{"formula": "Sr2HfTiO6", "sg": "Amm2", "case": "-0.8% biaxial strain in the (001) plane", "xc": "GGA-PBEsol", "volume [Å³ per atom]": 12.8}
{"formula": "O8V2W", "sg": "Cm", "xc": "PBE+U", "volume [Å³ per atom]": 13.3}
{"formula": "perovskite FeO3Ti", "case": "biaxially strained by +1% in the (100) plane", "xc": "SevenNet-l3i5 (machine-learned potential)", "remark": "not the ground state", "volume [Å³ per atom]": 10.5, "expt.": "unstrained FeO3Ti (R-3): volume = 10.53 Å³/atom (diffraction)"}
{"formula": "C2MoNb", "sg": "Pmm2", "case": "biaxially strained by -0.5% in the (001) plane", "xc": "CHGNet 0.3.0 (machine-learned potential)", "volume [Å³ per atom]": 11.0}
{"formula": "SSe7Zr4", "sg": "C2", "xc": "LDA", "volume [Å³ per atom]": 29.3}
{"formula": "InN6Sc5", "sg": "C2/m", "case": "biaxially strained by -0.8% in the (001) plane", "xc": "GGA-PBE", "volume [Å³ per atom]": 11.7}
{"formula": "CaCuOS", "sg": "Pmmm", "case": "at 20 GPa", "xc": "GGA-PBEsol", "volume [Å³ per atom]": 13.4}
{"formula": "CuNi2", "sg": "P-3m1", "xc": "GGA-PBEsol", "volume [Å³ per atom]": 10.7}
{"formula": "CNTi2", "sg": "R-3m", "case": "-1.6% strain applied along the [0001] axis", "xc": "PET-MAD-S 1.6 (machine-learned potential)", "volume [Å³ per atom]": 9.8}
{"formula": "BInSb2", "sg": "P3m1", "xc": "GGA-PBEsol", "volume [Å³ per atom]": 25.3}
{"formula": "Cr2F6KTl", "sg": "Fm-3m", "case": "biaxially strained by +1% in the (001) plane", "xc": "AM05", "volume [Å³ per atom]": 14.6}
{"formula": "C2PtRb2", "sg": "P-3m1", "xc": "AM05", "volume [Å³ per atom]": 26.4, "expt.": "volume = 26.08 Å³/atom (diffraction)"}